Simulation summary

We ran r²SCAN on CuAgAl (Imma, no. 74) and found that its near-Fermi-level density of states (DOS, window half-width ≈ 0.2 eV) is 0.245 states/eV per atom.

When PtPdSi2 (Pmn21, no. 31) (+2% biaxial strain in the (001) plane) is calculated with rSCAN, the near-Fermi-level density of states (DOS, window half-width ≈ 0.2 eV) is 0.233 states/eV per atom.

We ran LDA on BiAu5 (R32, no. 155) (+0.8% uniaxial strain along [1-100]) and found that its near-Fermi-level density of states (DOS, window half-width ≈ 0.2 eV) is 0.260 states/eV per atom.

We ran LDA on C49 titanium disilicide (Cmcm, no. 63) (+1% uniaxial strain along [010]) and found that its near-Fermi-level density of states (DOS, window half-width ≈ 0.2 eV) is 0.267 states/eV per atom.

When WAsBi (Pmn21, no. 31) is calculated with r²SCAN, the near-Fermi-level density of states (DOS, window half-width ≈ 0.2 eV) is 0.493 states/eV per atom.

We ran PW91 on Cu3Au-type Cu3Pt and found that its near-Fermi-level density of states (DOS, window half-width ≈ 0.2 eV) is 0.414 states/eV per atom and its mean carrier speed at the Fermi energy is 5.499 10⁵ m/s.

When Hf7Sr (Pmm2, no. 25) (+2.25% biaxial strain in the (001) plane, other dimensions held) is calculated with WC, the near-Fermi-level density of states (DOS, window half-width ≈ 0.2 eV) is 0.899 states/eV per atom.

When Sn3SiC2 (P3m1, no. 156) is calculated with TPSS, the near-Fermi-level density of states (DOS, window half-width ≈ 0.2 eV) is 0.280 states/eV per atom.

When copper (Cu) is calculated with PBE, the near-Fermi-level density of states (DOS, window half-width ≈ 0.2 eV) is 0.307 states/eV per atom and the mean carrier speed at the Fermi energy is 10.77 10⁵ m/s.

We ran PBE on Sn8AuNi (C222, no. 21) (-2.25% uniaxial strain along [010], other dimensions held) and found that its near-Fermi-level density of states (DOS, window half-width ≈ 0.2 eV) is 0.360 states/eV per atom.

When MnNaP (P4/nmm, no. 129) (-0.5% biaxial strain in the (100) plane) is calculated with PBEsol, the near-Fermi-level density of states (DOS, window half-width ≈ 0.2 eV) is 0.522 states/eV per atom, the spin polarization ratio near the Fermi energy is -35.84 %, the maximum spin magnetic moment on a single atom is 1.299 Bohr magnetons, the E_strain is 0.117 meV/atom and the average in-plane stress (σxx + σyy)/2 (tensile > 0) is -0.285 GPa. Experiment gives unstrained MnNaP (P4/nmm) an ordered moment of 3.63 μB (for Mn, at 15 K, by neutron diffraction).

We ran PBEsol on PdNiSi4 (R-3m) and found that its near-Fermi-level density of states (DOS, window half-width ≈ 0.2 eV) is 0.345 states/eV per atom.

When NiPdBaAs2 (I-4m2, no. 119) (+1% biaxial strain in the (110) plane) is calculated with rSCAN, the near-Fermi-level density of states (DOS, window half-width ≈ 0.2 eV) is 0.662 states/eV per atom.

We ran PBEsol on Ag2B (P42/mnm) and found that its near-Fermi-level density of states (DOS, window half-width ≈ 0.2 eV) is 0.366 states/eV per atom.

We ran LDA on FeSi (P63/mmc) (started as wurtzite) and found that its near-Fermi-level density of states (DOS, window half-width ≈ 0.2 eV) is 1.034 states/eV per atom, its mean carrier speed at the Fermi energy is 2.698 10⁵ m/s, its spin polarization ratio near the Fermi energy is -54.35 % and its maximum spin magnetic moment on a single atom is 1.710 Bohr magnetons.

When bcc tantalum is calculated with PBE, the near-Fermi-level density of states (DOS, window half-width ≈ 0.2 eV) is 1.347 states/eV per atom and the mean carrier speed at the Fermi energy is 5.898 10⁵ m/s.

When diiron silicide (Fe2Si) (P63/mmc, no. 194) (on the lattice of Fe2Ge) is calculated with PBEsol, the near-Fermi-level density of states (DOS, window half-width ≈ 0.2 eV) is 0.980 states/eV per atom, the spin polarization ratio near the Fermi energy is -41.34 % and the maximum spin magnetic moment on a single atom is 2.188 Bohr magnetons.

When YNbSe4 (P-6m2) is calculated with PBE+D3(BJ), the near-Fermi-level density of states (DOS, window half-width ≈ 0.2 eV) is 1.142 states/eV per atom, the elastic stiffness constant C11 is 55.47 GPa, the elastic stiffness constant C12 is 68.60 GPa, the elastic stiffness constant C13 is 22.36 GPa, the elastic stiffness constant C33 is 41.82 GPa and the elastic stiffness constant C44 is 1.96 GPa.

We ran PBE on Lu8Te (P-62m, no. 189) (-2% uniaxial strain along [11-20]) and found that its near-Fermi-level density of states (DOS, window half-width ≈ 0.2 eV) is 1.007 states/eV per atom, its E_strain is 3.028 meV/atom and its tension-positive uniaxial stress is -1.725 GPa.

When TiSc4N4P (Cm, no. 8) is calculated with LDA, the near-Fermi-level density of states (DOS, window half-width ≈ 0.2 eV) is 0.205 states/eV per atom.

We ran PBE+D3 on AlGaNSb (Pmm2, no. 25) and found that its near-Fermi-level density of states (DOS, window half-width ≈ 0.2 eV) is 0.307 states/eV per atom and its mean carrier speed at the Fermi energy is 7.564 10⁵ m/s.

We ran PBE on TaTiC2 (P4/mmm) (at 5 GPa) and found that its near-Fermi-level density of states (DOS, window half-width ≈ 0.2 eV) is 0.286 states/eV per atom and its mean carrier speed at the Fermi energy is 7.165 10⁵ m/s.

We ran rev-vdW-DF2 on Sc2B3As5 (Fmm2, no. 42) (at 0.5 GPa) and found that its near-Fermi-level density of states (DOS, window half-width ≈ 0.2 eV) is 0.358 states/eV per atom.

When Mo3WN4 (P-3m1, no. 164) (-2% uniaxial strain along [1-100]) is calculated with LDA, the near-Fermi-level density of states (DOS, window half-width ≈ 0.2 eV) is 0.438 states/eV per atom, the E_strain is 6.686 meV/atom and the tension-positive uniaxial stress is -10.90 GPa.